Computed values

CoPdO2 delafossite (+1% uniaxial strain along [0001]) was studied in HSE06 hybrid DFT, where its cell volume per atom equals 10 Å^3/atom.
Within HSE06 hybrid DFT, ordered In0.25Ga0.75P0.25Sb0.25As0.5 (Pmm2) is found to have a cell volume per atom of 25 Å^3/atom.
Within DFT-LDA, Mg3BN3 (P4/mmm) is found to have a cell volume per atom of 11 Å^3/atom. Experiment gives Mg3BN3 (P63/mmc) a volume of 12.46 Å³/atom (diffraction).
NaPVO4 (I-4) was studied in r2SCAN+D3(BJ), where its cell volume per atom equals 14 Å^3/atom.
Al2PtV (P4/mmm) was studied in r2SCAN meta-GGA, where its cell volume per atom equals 14 Å^3/atom.
ordered GaP0.6As0.2Sb0.2 (R3m) was studied in PET-MAD-S 1.6 (machine-learned potential), where its cell volume per atom equals 22 Å^3/atom.
RhNiCa2 (Immm) was studied in HSE06 hybrid DFT, where its cell volume per atom equals 20 Å^3/atom.
ordered Al0.5Ga1.5NAs (P3m1) was studied in PET-MAD-S 1.6 (machine-learned potential), where its cell volume per atom equals 17 Å^3/atom.
Within PET-OMAD-S (machine-learned potential), MgRbH2F (P4/mmm) (+0.75% uniaxial strain along [110]) is found to have a cell volume per atom of 14 Å^3/atom.
Within r2SCAN meta-GGA, RbBrCl2 (P63/mmc) is found to have a cell volume per atom of 45 Å^3/atom.
Zn3Hg2MgTe6 (P3m1) was studied in vdW-DF3-opt1, where its cell volume per atom equals 31 Å^3/atom.
Within r2SCAN+rVV10, PbLu2F2 (R-3m) is found to have a cell volume per atom of 19 Å^3/atom.